Simulation summary

* ScReNi4 (F-43m): MACE-MPA-0 (machine-learned potential) bulk modulus 191 GPa
* tetragonal HfTiNbC3 (I4mm, #107): SevenNet-l3i5 (machine-learned potential) bulk modulus 261 GPa
* trigonal Co3NiCu8 (P-3m1, #164): PET-OMat-S (machine-learned potential) bulk modulus 158 GPa
* monoclinic Sc2GaCu3O6 (C2/m, #12): PET-MAD-S 1.6 (machine-learned potential) bulk modulus 150 GPa
* monoclinic ordered SrMgAgSi1.5Ge0.5 (C2, #5): PBEsol bulk modulus 66 GPa
* rhombohedral ordered K2Se0.5Te0.5 (R-3m, #166): PET-OMat-S (machine-learned potential) bulk modulus 14 GPa
* cubic MgZrPdCu (F-43m, #216): PBEsol bulk modulus 122 GPa
* monoclinic Sc2STeSe (P2/m, #10): rVV10 bulk modulus 36 GPa
* CaCu2SiS2Se2 (Fmm2): r2SCAN bulk modulus 64 GPa
* hexagonal Ta2WNbP4 (P-6m2, #187): PBEsol bulk modulus 221 GPa
* Cs4Na2AsP (P-6m2): PET-OMat-S+D3(BJ) (machine-learned potential) bulk modulus 11 GPa
* orthorhombic RbKAuP (Ama2, #40): PBEsol bulk modulus 23 GPa
* monoclinic Al2Si2S5O (Cm, #8): HISS bulk modulus 91 GPa
* hexagonal GdCuO2 (P63/mmc, #194): MACE-MPA-0 (machine-learned potential) bulk modulus 120 GPa
* tetragonal Pb5C4Ge (I-4, #82): PET-MAD-S 1.6 (machine-learned potential) bulk modulus 71 GPa
* tetragonal HfMnGa (I4mm, #107): HSE06 bulk modulus 148 GPa
* orthorhombic NbTa2MoB4 (Amm2, #38): PET-MAD-S 1.6 (machine-learned potential) bulk modulus 237 GPa
* hexagonal VIrMn (P63/mmc, #194): PBEsol bulk modulus 300 GPa
* ZrRuS (F-43m): PET-OMat-S (machine-learned potential) bulk modulus 134 GPa
* tetragonal ordered Sr0.5Ba0.5TiN2 (P4mm, #99): SevenNet-l3i5 (machine-learned potential) bulk modulus 102 GPa
* rhombohedral YNb3Al8 (R3m, #160): PBEsol bulk modulus 123 GPa
* monoclinic Sr2ZrSnO6 (Pm, #6): SevenNet-0 (machine-learned potential) bulk modulus 59 GPa
* trigonal SrSbPO6 (P312, #149): PBEsol bulk modulus 120 GPa
* tetragonal Ca3AlN3 (P4/mmm, #123): PET-MAD-S 1.6 (machine-learned potential) bulk modulus 76 GPa
* trigonal RaMgPH (P3m1, #156): PET-MAD-S 1.6 (machine-learned potential) bulk modulus 42 GPa
* BIBO (bismuth triborate): PET-OMAD-S (machine-learned potential) bulk modulus 51 GPa; vs experiment: bulk modulus 38 GPa (high-pressure powder XRD)
* rhombohedral potassium peroxydicarbonate (R-3c, #167): PBEsol bulk modulus 17 GPa
* hexagonal SrAl2P2 (P63/mmc, #194): PET-OMAD-S (machine-learned potential) bulk modulus 65 GPa
* NiAg2 (I4/mmm): EAM (force field) bulk modulus 114 GPa
* GeSb2Se2Te2 (R-3m): LDA bulk modulus 59 GPa
* tetragonal PdMn8 (I4/mmm, #139): PBEsol bulk modulus 284 GPa
* rhombohedral LuGaAl2Se6 (R3m, #160): PBEsol bulk modulus 31 GPa